Calculated properties

r2SCAN+rVV10 predicts that ordered Mg₀.₇₅Cd₀.₂₅Te (I4̄2m, tetragonal) has a calculated band gap of 2.54 eV. Experimentally, Mg0.75Cd0.25Te (alloy, F-43m) has a band gap of 2.8 eV (film).
r2SCAN gives Y₅Pd₃ (P6₃/mcm, hexagonal) a calculated band gap of 0.00 eV.
r2SCAN+rVV10 predicts that Cs₅Ba₄Nb₄O₁₆ (P1̄, triclinic) has a calculated band gap of 0.00 eV.
HSE06 gives KBaLaSiO₅ (Ima2, orthorhombic) a calculated band gap of 5.17 eV.